Formula & Symmetry & Case & Functional & Result & observed \\
\hline
MnRh2Ga2Al2 & P4mm & (001) surface & RPBE & DFT (RPBE) adsorption energy for H* -0.31 eV & - \\
Zr$_{13}$C$_{8}$Se$_{8}$ & R$\bar{3}$m & - & r2SCAN meta-GGA & net spin moment 0.00 Bohr magnetons per atom & - \\
Ir$_{16}$CuSr$_{7}$O$_{48}$ & C2 & - & r2SCAN meta-GGA & density 7.49 g/cm3; formation energy with respect to competing phases 47 meV/atom; cohesive energy of the solid 5.00 eV/atom & - \\
vacancy-ordered double perovskite SnCs$_{2}$I$_{6}$ & - & - & r²SCAN+rVV10 & mean atomic volume 43.5 Å3/atom & volume 43.67 Å³/atom (293 K, diffraction) \\
TiMn$_{8}$Sr$_{5}$Ba$_{4}$O$_{27}$ & R3m & - & r2SCAN meta-GGA & maximum magnetic moment on an individual atom 2.44 Bohr magnetons; saturation magnetic polarisation J$_{s}$ 0.00 T; min(E$_{non}$-FM) − E$_{FM}$ -123 meV per magnetic atom & - \\
ordered Ge$_{0.1}$Si$_{0.9}$ & R$\bar{3}$m & - & HSE06+D3 & net spin moment 0.00 Bohr magnetons per atom & - \\
YOBr & C2/m & - & r2SCAN meta-GGA & mean atomic volume 22.3 Å3/atom & - \\
Al3BC & P63/mmc & - & r2SCAN meta-GGA & net spin moment 0.00 Bohr magnetons per atom & - \\